Within MACE-MPA-0 (machine-learned potential), ordered Zn0.25Cd0.75Te (space group P-43m, no. 215) is found to have a lowest optical phonon at the zone centre (negative if imaginary) of 32.65 cm⁻¹.
Within r²SCANh, BaSrTi2O6 (space group I4mm, no. 107) is found to have a calculated smallest direct gap of 3.069 eV. Experimentally, BaSrTi2O6 (alloy, Pm-3m) has a smallest direct gap of 3.96 eV (film, optical transmittance).
CdMn2O4 (space group Fddd, no. 70) was studied in GGA-PBE, where its formation energy equals -1.53 eV/atom.
NbBGe2 (space group R3m, no. 160) (at 10 GPa) was studied in GGA-PBE, where its density of states within about 0.2 eV of the Fermi level equals 0.317 states/eV per atom and its mean Fermi velocity equals 6.685 10⁵ m/s.
Within rigid-ion Morse (force field), MgCu2SiO4 (space group P-3m1, no. 164) is found to have a volume of 11.0 Å³/atom.
Within LDA, B2Al3As4Sb (space group Cm, no. 8) (remark: doubtful: it includes the strain energy of another functional's geometry) is found to have a formation energy of 0.06 eV/atom.
Within GGA-PBEsol, Mg5Cd3S8 (space group P222) (+0.5% uniaxial strain along [100]) is found to have a lattice constant a of 5.723 Å, a lattice constant b of 5.714 Å, a lattice constant c of 11.42 Å, a density of 3.179 g/cm³, a mean distance to the nearest neighbour of 2.460 Å and a shortest distance from S to its first shell of neighbours of 2.444 Å.
Pb2HfTiO6 (space group Imm2, no. 44) was studied in HSE06, where its calculated smallest direct gap equals 4.253 eV.
Within optB88-vdW, V3PdHg8 (space group P4/mmm, no. 123) (on the lattice of V3PdZn8) (remark: doubtful: the average over energy may be far from the value at the Fermi level itself, and can even change the other way) is found to have a density of states within about 0.4 eV of the Fermi level of 0.681 states/eV per atom.
CdZnW2O8 (space group P2) (+1.6% uniaxial strain along [001], other dimensions held) was studied in GGA-PBEsol, where its calculated band gap equals 2.84 eV.
Within GGA-PBE, M'-YTaO4 (space group P2/c) (+2% uniaxial strain along [010]) is found to have a lattice constant a of 5.128 Å, a lattice constant b of 5.650 Å, a lattice constant c of 5.314 Å, a density of 7.240 g/cm³, a mean distance to the nearest neighbour of 1.990 Å and a shortest distance from O to its first shell of neighbours of 1.889 Å. In experiments on YTaO4 (M' monoclinic, P2/c), a = 5.295, b = 5.46, c = 5.108 Å (300 K, P2/a setting, powder XRD, on the paper's own axes) and the density is 7.55 g/cm³ (lightly doped phosphor).
KCrO2 (space group C2/m, no. 12) (-2% biaxial strain in the (100) plane) was studied in PET-OMat-S (machine-learned potential), where its energy relative to the unstrained cell equals 7.030 meV/atom and its mean in-plane stress, positive in tension equals -4.579 GPa.